Calculated properties

At the SevenNet-0 (machine-learned potential) level, Cr₃Ir₂PtZr₆ (space group Cmmm, no. 65) shows a volume per atom of 17.5 Å³/atom.
According to MACE-MPA-0 (machine-learned potential), Ga2S2Te (space group I41md) (-0.75% biaxial strain in the (110) plane) has a volume per atom of 27.1 Å³/atom.
According to MACE-MPA-0 (machine-learned potential), AlPtSr₂ (space group R3m, no. 160) (+1% uniaxial strain along [11-20]) has a volume per atom of 34.1 Å³/atom.
In the lab, CSi (R3m) at ambient pressure shows a volume of 10.35 Å³/atom (diffraction). According to non-SCC DFTB (tight binding), CSi (space group I2₁2₁2₁, no. 24) (at 20 GPa) has a volume per atom of 10.9 Å³/atom.
According to PBEsol, V5Ga (space group P2/m) has a volume per atom of 13.1 Å³/atom.
According to HSE06, Fr₂Rb₆Se₃Te (space group Fmm2, no. 42) has a volume per atom of 48.3 Å³/atom.
According to r2SCAN+SOC, CuHfZr₂ (space group P4/mmm, no. 123) has a volume per atom of 20.0 Å³/atom.
According to r2SCAN, GeMg₂N₄Sn (space group Pmn2₁, no. 31) has a volume per atom of 12.7 Å³/atom.
At the PET-MAD-S 1.6+D3(BJ) (machine-learned potential) level, Ga4AlAs5 (space group R3m) shows a volume per atom of 22.5 Å³/atom.
According to PBEsol, HfLa₂N₂O₄Zr (space group C2, no. 5) has a volume per atom of 13.8 Å³/atom.
Measurements on unstrained AsCuS (Pnma) find a volume of 19.37 Å³/atom (diffraction). According to r2SCAN, AsCuS (space group P-3m1, no. 164) (-2.4% biaxial strain in the (10-10) plane) has a volume per atom of 18.8 Å³/atom.
At the HSE06 level, C₄GePb₂Si₂Sn (space group P1, no. 1) (-1% uniaxial strain along [001]) shows a volume per atom of 15.9 Å³/atom.
At the r2SCAN level, HfNNb₂ (space group P4/nmm, no. 129) shows a volume per atom of 15.1 Å³/atom.
According to OFR2, ScAlN2 (space group P3m1) (-2.25% uniaxial strain along [11-20]) has a volume per atom of 12.2 Å³/atom.
According to r2SCAN+rVV10, AuNiRhTa (space group I-4m2, no. 119) has a volume per atom of 14.4 Å³/atom.
At the r2SCAN level, Nb₂Ru (space group P-3m1, no. 164) shows a volume per atom of 16.4 Å³/atom.
According to HSE06, MoRuTaV (space group P4mm, no. 99) (+1% biaxial strain in the (100) plane) has a volume per atom of 15.1 Å³/atom.
At the HSE06+D3(BJ) level, Al₂HfN₂ (space group C2/m, no. 12) shows a volume per atom of 11.0 Å³/atom.
At the PET-OMat-S (machine-learned potential) level, Sr3CaO4 (space group Pm-3m) (+1% uniaxial strain along [001]) shows a volume per atom of 16.9 Å³/atom.
At the HSE06 level, CoCu₂ (space group P-62m, no. 189) shows a volume per atom of 12.4 Å³/atom.
At the HSE06 level, KNa2P (space group Pmmn) (-0.75% biaxial strain in the (001) plane) shows a volume per atom of 27.9 Å³/atom.
At the HSE06 level, Se₂TeZn₃ (space group P3m1, no. 156) shows a volume per atom of 25.1 Å³/atom.
At the r2SCAN level, Ag₂O₅Sc₂Se₂Sr₃ (space group I4/mmm, no. 139) shows a volume per atom of 17.1 Å³/atom.
According to AM05, TiAg3 (space group P63/mmc) has a volume per atom of 16.6 Å³/atom.